| Compound | Symmetry | Functional | Atomic volume [A^3/atom] | experiment |
|---|---|---|---|---|
| MgB4 | Pnma | SevenNet-0 (machine-learned potential) | 8.9 | volume 9.04 Å³/atom (diffraction) |
| TiCuAu | P6/mmm, No. 191 | DFT-PBEsol | 14.9 | - |
| MgMn₆Se₅Te₂ | R3m, No. 160 | DFT-PBEsol | 26.5 | - |
| CoAgBi₆ | R-3, No. 148 | PET-OMat-S (machine-learned potential) | 28.4 | - |